Task: estimate the GGA-PBEsol result for Ge<sub>5</sub>Si [Cm].
Answer: lattice constant a 6.907 Å, lattice constant b 11.97 Å and lattice constant c 3.993 Å

Task: estimate the r2SCAN+D3(BJ) result for a neutral Ta vacancy (next to 3 S and 4 Se) in Ta<sub>2</sub>PdS<sub>3</sub>Se<sub>3</sub> [Cm] (27-atom simulation cell).
Answer: mean outward shift of the defect site's first shell of neighbours 0.104 Å and largest shift of a host atom 0.691 Å

As measured, Ga0.5In0.5Sb (alloy, F-43m) has a band gap of 0.43 eV.
Task: estimate the r2SCANh result for InGaSb2 [P1].
Answer: theoretical widest gap near the Fermi level 0.743 eV and theoretical gap between filled and empty levels 0.743 eV

Q: What does GGA-PBEsol give for Al5In3P2As2Sb4 [Cm]?
A: The volume is 27 Å³ per atom.

Experimentally, InP (P63mc) has a band gap of 1.42 eV (nanostructure, 300 K, photoluminescence).
Q: What does HSE06@PBE give for the (10-10) surface of wurtzite InP [P63mc] (3.6 Å film)?
A: The theoretical smallest direct gap is 2.354 eV.

Task: estimate the HSEsol result for GeSi2O6 [C222].
Answer: theoretical band gap 6.5 eV

Task: estimate the revPBE result for Al<sub>3</sub>Cu<sub>2</sub> [P-3m1] (remark: doubtful: it includes the strain energy of another functional's geometry).
Answer: formation energy -0.2 eV per atom

Q: What does GGA-PBE give for Ti substituting for Ta (site 2 of 2) in YLuTa2O8 [P2] (1 in 4)?
A: The theoretical widest gap near the Fermi level is 3.656 eV and the theoretical gap between filled and empty levels is 0.000 eV.